First-principles data

With GGA-PBE, we obtain for cubic perovskite lead metastannate a volume of 13.9 Å³/atom. When PbSnO3 (Fd-3m) is measured, the volume is 15.39 Å³/atom (diffraction).

Calculations on Hg$_{2}$STe in P3m1, no. 156 (ε$_{biax}$ = +1% in the (0001) plane) with GGA-PBEsol yield a volume of 30.2 Å³/atom.